Simulation summary

Crystal	Space group	Method	Volume per atom [Å³/atom]	measured
LiLa2AuO2Se2	#115	r2SCAN meta-GGA	19.3	-
sodium thallium iodide (Na4TlI5)	#71	HSE06 hybrid DFT	36.6	-
ZnAlGaSeTe3	#1	PBEsol+D3(BJ)	26.9	-
ordered ZnS0.5Te0.5	#160	WC	24.1	-
Sr-Al compound Sr2Al3	#63	r2SCAN meta-GGA	29.7	-
BaPtAl2	Cmcm	DFT (PBEsol)	23.7	-
Ba2InPbP	P21/m	r2SCAN meta-GGA	37.9	-
cesium copper arsenide (CsCuAs)	#2	PET-OMat-S (machine-learned potential)	31.8	-
Hf-Cu-Al compound Hf3Cu2Al7	#166	DFT (PBEsol)	15.9	-
ordered Mg2Sn0.5Ge0.5O4	#8	r2SCAN meta-GGA	10.0	-
Cu2PS4	#121	r²SCAN+D3(BJ)	18.8	-
ordered In0.5GaAl0.5PN	#3	DFT (PBEsol)	16.3	-
ordered SrPd2In0.75Ga0.25	#42	r2SCAN meta-GGA	23.4	-
Ir-Rh-Al compound Ir3Rh3Al8	#6	PET-MAD-S 1.6 (machine-learned potential)	14.7	-
ordered KAlSe0.5S1.5	#1	DFT (PBEsol)	27.0	-
potassium copper cobalt hydride (K2CuCoH6)	#164	HSE06 hybrid DFT	12.9	-
indium cadmium bromide (InCdBr3)	#62	r2SCAN meta-GGA	31.1	-
CrSiTe3 (chromium silicon telluride)	#148	PET-OMat-S+D3(BJ) (machine-learned potential)	25.9	-
fluorite-type radium fluoride	-	DFT (PBEsol)	21.1	volume 21.52 Å³/atom (diffraction)
cesium zinc arsenide (Cs4ZnAs2)	#166	PET-OMat-S (machine-learned potential)	47.4	-
ordered Mg0.75Zn0.25CN2	#166	vdW-DF2	11.4	-
Ba2Zr3O8	C2/m	r2SCAN meta-GGA	16.7	-
ordered Hg0.75Zn0.25Se0.5Te0.5	#160	DFT (PBEsol)	30.0	-
ZrGe2	P6222	DFT (PBEsol)	17.6	ZrGe2 (Cmcm): volume 17.78 Å³/atom (diffraction)